| compound | symmetry | case | experiment | functional | calculated E_g [eV] |
|---|---|---|---|---|---|
| ordered Hf0.75Ti0.25N | P4/mmm | - | - | HSE06 | 0.00 |
| rock salt CsI | - | - | CsI (B2 (CsCl-type), Pm-3m): band gap 6.3 eV | LAK | 4.22 |
| c-BAs | - | under uniaxial strain of +4.5% in the [111] direction, other dimensions fixed | unstrained BAs (zincblende, F-43m): band gap 1.83 eV (single crystal, UV-Vis transmission) | HSE06@PBE | 1.71 |
| cubic BP | - | - | band gap 2.0 eV (zinc blende) | PBE0 | 2.67 |
| ordered Sn0.5Ge0.25Si0.25 | P-4m2 | +2.4% biaxial strain parallel to (001) | - | r²SCAN | 0.00 |
| ordered Nb0.5Ta0.5W | Cmm2 | - | - | GGA-PBEsol | 0.00 |
| Ge1 Ti1 | P6_3/mmc | - | - | r²SCAN | 0.00 |
| Ir1 Li1 | P-6m2 | - | - | LDA | 0.00 |
| L10 TiGa | - | - | - | GGA-PBEsol | 0.00 |
| delafossite CuRhO2 | R-3m | - | band gap 1.9 eV (3-layer polytype, powder, absorption edge in diffuse reflectance) | r²SCAN | 0.97 |
| Hf1 Si1 W1 | I4mm | - | - | rSCAN | 0.00 |
| rock-salt MgS | Fm-3m | - | - | PBE0 | 4.57 |
| hexagonal CdSe | - | - | band gap 1.75 eV (298 K) | rSCAN | 1.06 |
| Hg1 I4 Na2 | P-42m | using the Ag2HgI4 cell parameters | - | PBEsol+D3(BJ) | 1.79 |
| hexagonal diamond Si | P6_3/mmc | pressurized to 2 GPa | Si (4H, P63/mmc) at ambient pressure: optical gap 1.2 eV (single crystal) | revPBE | 0.48 |
| cubic BaSnO3 | Pm-3m | - | band gap 3.1 eV (perovskite) | HSE06@PBE | 2.58 |
| B1 CaS | - | - | band gap 4.41 eV | GW (G₀W₀@PBE) | 4.04 |
| cubic GaP | - | - | band gap 2.3 eV (p-type) | GGA-PBEsol | 1.46 |
| AlB2-type TaB2 | P6/mmm | - | band gap 0 eV (metallic, no gap) | revTPSS | 0.00 |
| cubic SrF2 | Fm-3m | pressurized to 3 GPa | - | GW (G₀W₀@PBE) | 10.41 |
| soda niter (NaNO3) | - | pressurized to 7.5 GPa | - | GGA-PBEsol | 3.13 |
| O3-NaRhO2 | - | +2% biaxial strain parallel to (11-20) | unstrained NaRhO2 (R-3m): band gap 1.8 eV (298 K, UV-vis diffuse reflectance) | GGA-PBE | 1.11 |
| CsCl-type SbIn | Pm-3m | - | SbIn (F-43m): band gap 0.17 eV (298 K) | r²SCAN | 0.00 |
| ordered Ge0.25Si0.75 | P3m1 | -3% (0001) biaxial strain, out-of-plane dimension fixed | - | HSE06@PBE | 0.83 |